Simulation summary

formula & symmetry & case & theory & remark & result & experimental value \\
\hline
niobium gallium nitride (Nb$_{3}$GaN) & Cmcm & -0.8% biaxial strain in the (001) plane & DFT-HSE06 & - & calculated electronic band gap 0.00 eV & - \\
MnP-type molybdenum monoarsenide & - & +6.75% shear strain between [001] and [010] & WC & - & density of states N(E) averaged over approximately E$_{F}$ ± 0.2 eV 0.598 states/eV per atom & - \\
BaSrCa$_{2}$As$_{2}$O & I4mm & - & MACE-MPA-0+D3(BJ) (machine-learned potential) & - & bulk modulus K 51 GPa & - \\
Ta$_{6}$FeAl$_{2}$ intermetallic & P-62m & on the lattice of Zr6FeAl2 & vdW-DF2 & - & density of states N(E) averaged over approximately E$_{F}$ ± 0.2 eV 0.843 states/eV per atom & - \\
C$_{4}$H$_{8}$N$_{3}$O$_{4}$As & P1 & on the lattice of C4H8N3O4P & HSE06+BSE & - & exciton binding energy (lowest direct state) 1.643 eV; first bright exciton energy E$_{X}$ 3.193 eV; refractive index at λ = 589 nm from the Bethe–Salpeter equation 1.857 & - \\
Ag$_{2}$ZnSiO$_{4}$ & Pc & +1.5% biaxial strain in the (010) plane & DFT-r2SCAN & - & volume 13.1 Å³/atom & unstrained Ag2ZnSiO4 (Pc): volume = 12.98 Å³/atom (diffraction) \\
silver zinc arsenide (AgZnAs) & P6$_{3}$mc & - & DFT-PBEsol & doubtful: the cell is unstable against strain in DFT & stiffness matrix element C11 106.0 GPa; stiffness matrix element C12 129.9 GPa; stiffness matrix element C13 38.12 GPa; stiffness matrix element C33 72.68 GPa; stiffness matrix element C44 15.25 GPa & - \\
La4PdO7 & C2/m & +1% uniaxial strain along [001] & DFT-r2SCAN & - & volume 15.5 Å³/atom & unstrained La4PdO7 (C2/m): volume = 15.51 Å³/atom (diffraction) \\
TiAl3-type Pd$_{3}$In & I4/mmm & -3% biaxial strain in the (001) plane & PET-OMat-S (machine-learned potential) & - & strain energy 9.989 meV per atom; mean in-plane stress (negative in compression) -3.415 GPa & - \\
C$_{4}$H$_{12}$Br$_{4}$FeP & F-43m & at 1.5 GPa & GW (G₀W₀@r2SCAN) & - & calculated electronic band gap 4.14 eV & - \\
strontium rhodium iridium germanide (SrRhIrGe$_{2}$) & I-4m2 & +0.5% biaxial strain in the (110) plane & N12 & - & volume 18.5 Å³/atom & - \\
Rb$_{2}$TeCl$_{4}$I$_{2}$ & I4/m & - & DFT (LDA) & - & calculated minimum direct band gap 2.179 eV & - \\